compound; symmetry; case; functional; mean atomic volume [Å³/atom]; observed
NbRu3; I4/mmm; -; MS1; 14.5; -
orthorhombic Ag2Ca; Imma, #74; ε_biax = -1% in the (001) plane; r2SCAN; 22.9; unstrained Ag2Ca (Imma): volume = 23.05 Å³/atom (diffraction)